Crystal & Space group & Method & Calculated Eg [eV] & observed \\
\hline
GeSiS3 & P2_1/c & DD-RSH-CAM with spin-orbit coupling & 3.27 & - \\
LuMn2Si2 & I4/mmm & r2SCAN & 0.00 & - \\
Zn17W18TcN36 & Cm & r2SCAN & 0.43 & - \\
tetradymite-type Bi2TeSe2 & - & r²SCAN+rVV10 & 0.99 & Bi2TeSe2 (alloy, R-3m): band gap 0.25 eV (ARPES at 10-80 K) \\
Sr4RhSn11O16 & P1 & HSE06 & 1.58 & - \\
PbMg2F6 & P-31m & HSE06 & 6.68 & - \\
RhNbO4 & I41md & HSE06 & 2.51 & - \\
Mg2Pd5Cu & P4/mmm & r2SCAN & 0.00 & - \\